First-principles data

When IrCoNiSi6 in Imm2, No. 44 is calculated with r2SCAN+rVV10, the density of states within about 0.4 eV of the Fermi level is 0.233 states/eV per atom.
We ran LDA (VWN) on a sheet of tolbachite (CuCl2) in C2/m (3 layers) and found that its magnetic moment is 0.00 μB per atom.
We ran SevenNet-l3i5 (machine-learned potential) on a neutral Cr monovacancy (site 2 of 2) in Cr3MoB4 in Amm2, No. 38 (24-atom cell, from the pure elements) and found that its formation energy is 2.49 eV.
When CdPd2La2 in P4/mbm, No. 127 is calculated with r2SCAN+rVV10 (remark: doubtful: it includes the strain energy of another functional's geometry), the formation energy is -0.78 eV per atom.
We ran PBEsol on a neutral Y monovacancy in YLaB4C4 in P4/m, No. 83 (40-atom cell) and found that its density of states within about 0.4 eV of the Fermi level is 0.139 states/eV per atom.
When the Heusler MnCo2Ti(110) surface in Fm-3m, No. 225 (8.3 Å film) is calculated with MACE-MPA-0 (machine-learned potential), the surface energy is 1.97 J/m².
When the Cd2PCl(11-20) surface in P3m1, No. 156 (6.5 Å film) is calculated with PBE (remark: doubtful: it includes the strain energy of another functional's geometry), the surface energy is 0.22 J/m².
When the VTi4CN4(001) surface in Immm, No. 71 (14.9 Å film) is calculated with PBE, the density of states within about 0.2 eV of the Fermi level is 0.404 states/eV per atom.
When the CuPt-ordered InAs0.5Sb0.5(11-20) surface in R3m, No. 160 (4.5 Å film) is calculated with r2SCAN, the electron affinity is 3.67 eV.
We ran SevenNet-l3i5+D3(BJ) (machine-learned potential) on ordered Cd0.75Hg0.25Te in P-43m, No. 215 and found that its formation energy is -0.30 eV per atom.
When the (010) surface of InAlN2 in Cm (8.3 Å film) is calculated with SCAN, the ionization energy is 5.48 eV.
When a neutral O vacancy (site 2 of 2) in ScCu2InO4 in P-3m1 (32-atom cell) is calculated with LDA, the theoretical widest gap near the Fermi level is 1.535 eV and the theoretical gap between filled and empty levels is 1.535 eV.
When a neutral Ge-on-Ga antisite in CaGaGe in P63/mmc (36-atom cell, from the pure elements) is calculated with PET-OMAD-S (machine-learned potential), the formation energy is 0.39 eV.
When In2PAs in Cm is calculated with RPBE, the theoretical gap between filled and empty levels is 0.023 eV.
We ran PBEsol on the B27 TiSi(100) surface (6.5 Å film) and found that its mean distance to the nearest neighbour is 2.428 Å, its distance between the film's outermost nuclei is 4.804 Å and its shortest distance between two atoms is 2.364 Å.
We ran PBEsol on the Co2PtSi6(001) surface in Immm, No. 71 (17.1 Å film) and found that its density of states within about 0.2 eV of the Fermi level is 0.381 states/eV per atom.
When ZnSn7O8 in Cm, No. 8 is calculated with HSE06@PBE, the theoretical band gap is 1.29 eV.
We ran PBE on the NbHfCN(110) surface in P4/mmm, No. 123 (9.0 Å film) and found that its surface energy is 1.45 J/m².
When pyrite-type PtSb2 is calculated with LDA, the density of states within about 0.4 eV of the Fermi level is 0.181 states/eV per atom.
We ran PBE on marcasite-type OsP2 and found that its volume is 15.1 Å³ per atom. Experiment gives it a volume of 14.64 Å³/atom (diffraction).
When AlIn2GaO6 in R3 is calculated with PBEsol, the volume is 10.6 Å³ per atom.
When Zn3STe2 in I-4m2, No. 119 is calculated with SevenNet-l3i5 (machine-learned potential) (remark: without LO-TO splitting), the highest zone-center phonon is 250 cm⁻¹.
We ran PBEsol on a neutral N monovacancy (site 2 of 4) in AlSc2N3 in C2/m, No. 12 (24-atom cell) and found that its mean outward shift of the defect site's first shell of neighbours is 0.062 Å and its largest shift of a host atom is 0.096 Å.
When the SnAu2Te3(100) surface in Imm2, No. 44 (9.1 Å film) is calculated with PBEsol, the work function is 4.94 eV.